Within DFT-HSE06, tetragonal YTi₂Rh₃ (P4/mmm) (lattice fixed to that of YHf₂Rh₃) is found to have a theoretical band gap of 0.00 eV. Within r2SCAN+D3(BJ), trigonal HfSnPt₃Se₁₀ (P3m1) (pressure: 1.5 GPa) is found to have a lowest optical phonon at the zone centre (negative if imaginary) of 18.81 cm⁻¹. Within DFT-PBEsol, monoclinic AuGaSe₂ (C2/m) is found to have a volume of 23.3 Å³/atom. Within DD-r2SCANH, tetragonal BaS₂ (I4/mcm) is found to have a theoretical band gap of 2.85 eV. As measured, BaS2 (C2/c) has a band gap of 2.72 eV (nanostructure, diffuse reflectance). Y4Au3Li (P4/mmm) was studied in vdW-DF2, where its density of states within about 0.2 eV of the Fermi level equals 0.716 states/eV per atom. rhombohedral BeZn₃Se₃Te (R3m) was studied in DFT-HSE06, where its formation energy equals -0.74 eV/atom. Within PBEsol+D3(BJ), alpha-Li₂O (uniaxial strain ∥ [001]: +4.5%, transverse dimensions constant) is found to have a lowest optical phonon at the zone centre (negative if imaginary) of 443.9 cm⁻¹. Ti2CrMo3 (R-3m) was studied in DFT-HSE06, where its bulk modulus equals 218 GPa. alpha-CaF₂ (biaxial ε∥ = +3%, (110) plane) was studied in PET-OMat-S (machine-learned potential), where its energy relative to the unstrained cell equals 10.08 meV/atom and its mean in-plane stress, positive in tension equals 3.662 GPa. Within HISS, monoclinic Cu₂GeS₃ (biaxial ε∥ = +1.5%, (001) plane) is found to have a theoretical smallest direct gap of 1.990 eV, an energy relative to the unstrained cell of 4.060 meV/atom and a mean in-plane stress, positive in tension of 2.331 GPa. Experimentally, unstrained Cu2GeS3 (Cc) has a band gap of 1.65 eV (powder, 295 K, quantum-efficiency edge). Ni5Ag (P4/mmm) (on the lattice of Pd5Ag) was studied in DFT (LDA), where its theoretical band gap equals 0.00 eV. orthorhombic In₆AsSb₅ (Pmm2) was studied in DFT-PBEsol, where its bulk modulus equals 44 GPa. Within DFT-PBEsol, monoclinic NaGaAs (C2/m) (remark: without LO-TO splitting) is found to have a highest zone-center phonon frequency of 257 cm-1. Mg2TaN3 (Cmc21) was studied in G0W0+BSE, where its binding energy of the lowest direct exciton equals 0.478 eV and its refractive index at 589 nm with excitons equals 2.292. Within WC, tetragonal Y₃RhZn₂ (P4/mmm) is found to have a density of states within about 0.2 eV of the Fermi level of 0.711 states/eV per atom. Within DFT-PBEsol, Y2Hf2Ru3Ir (I4mm) is found to have a longitudinal speed of sound in a polycrystal of 4.743 km/s, a transverse speed of sound in a polycrystal of 2.521 km/s and an elastic Debye temperature of 321.1 K. Within r2SCAN+SOC, Cu2In (C2/c) is found to have a theoretical band gap of 0.00 eV. Within HISS, Sn2O3 (C2/m) is found to have a theoretical band gap of 2.43 eV. Within DFT-r2SCAN, monoclinic CsRbSb₂F₈ (C2) is found to have a volume of 20.7 Å³/atom. tetragonal Ag₂ZnCl₄ (I4̄2m) was studied in DFT-HSE06 (remark: without LO-TO splitting), where its highest zone-center phonon frequency equals 276 cm-1. LaP2O4I (P4/mmm) was studied in LAK, where its theoretical band gap equals 0.00 eV. rhombohedral LuGaO₃ (R32) was studied in LDA (VWN), where its mean electron effective mass equals 0.31 m_e. Within DFT-PBEsol, tetragonal TaAu₃Al₂ (P4/mmm) is found to have a resistivity times mean free path, ρλ (in the basal plane) of 10.37 10⁻¹⁶ Ω m², a resistivity times mean free path, ρλ (along c) of 14.05 10⁻¹⁶ Ω m², a Poisson's ratio (Hill average) of 0.408, a longitudinal speed of sound in a polycrystal of 3.832 km/s, a transverse speed of sound in a polycrystal of 1.509 km/s and an elastic Debye temperature of 201.2 K. Within PET-OMat-S (machine-learned potential), bcc Ta ([001] axis strained uniaxially by -1%) is found to have an energy relative to the unstrained cell of 0.484 meV/atom and a uniaxial stress, positive in tension of -0.816 GPa. rhombohedral PbCaS₂ (R3̄m) was studied in WC, where its volume equals 24.5 Å³/atom. Within DFT-r2SCAN, tetragonal ScZrRuCo (P4mm) (biaxial ε∥ = -1.2%, (100) plane) is found to have a lattice constant c of 6.232 Å, a density of 7.725 g/cm³, a mean distance to the nearest neighbour of 2.731 Å, a shortest distance from Co to its first shell of neighbours of 2.710 Å, a longest distance from Co to its first shell of neighbours of 3.226 Å and a strain normal to the (100) plane of 0.685 %. tetragonal BaRhSi₃ (I4mm) was studied in AM05, where its density of states within about 0.2 eV of the Fermi level equals 0.365 states/eV per atom. Within DFT-PBEsol, cubic LiZrPtGa (F4̄3m) is found to have a hole mass (harmonic mean over directions) of 0.681 m_e, a shear modulus (Hill average) of 70.15 GPa, a Young's modulus (Hill average) of 180.9 GPa, an elastic constant C11 of 195.7 GPa and an elastic constant C12 of 117.4 GPa. Within PET-OMat-S (machine-learned potential), NaCa2AgBr6 (R3) is found to have a volume of 31.4 Å³/atom. Within DFT-PBEsol, ScInAl2N4 (P-4m2) (remark: without LO-TO splitting) is found to have a highest zone-center phonon frequency of 736 cm-1. tetragonal Al₂CS (I4̄2d) was studied in DD-r2SCANH, where its theoretical band gap equals 2.99 eV. Within GW (G₀W₀@PBE), monoclinic Rb₂LiIrI₄Br₂ (C2/m) is found to have a theoretical band gap of 2.94 eV.